{"formula": "Na4B2O5", "sg": "C2/c, No. 15", "case": "(100) plane strained biaxially by -1%", "lab value": "unstrained Na4B2O5 (C2/c): volume 11.42 Å³/atom (diffraction)", "xc": "PET-MAD-S 1.6 (machine-learned potential)", "V/N [Å3/atom]": 11.0}
{"formula": "SrSi", "sg": "Cmcm", "lab value": "volume 27.64 Å³/atom (diffraction)", "xc": "PET-MAD-S 1.6 (machine-learned potential)", "V/N [Å3/atom]": 27.7}
{"formula": "AuAgTi6", "sg": "P4/mmm, No. 123", "case": "P4/mmm atomic arrangement with 67% mixed pairs", "xc": "EAM (force field)", "V/N [Å3/atom]": 18.0}
{"formula": "Zr3CN", "sg": "R-3, No. 148", "case": "uniaxial strain ∥ [0001]: +0.8%", "xc": "r²SCAN", "V/N [Å3/atom]": 15.0}
{"formula": "HfZr3WC5", "sg": "R3m", "case": "+1.5% uniaxial strain along [11-20]", "xc": "PBEsol", "V/N [Å3/atom]": 12.1}
{"formula": "GeZn2O3", "sg": "P3m1, No. 156", "xc": "PBE", "V/N [Å3/atom]": 13.7}
{"formula": "NiK5P2", "sg": "P63/mmc, No. 194", "xc": "PBE", "V/N [Å3/atom]": 31.8}
{"formula": "BaSrMo2O6", "sg": "P4/mmm", "case": "-2.4% biaxial strain in the (001) plane", "xc": "PBE", "V/N [Å3/atom]": 12.9}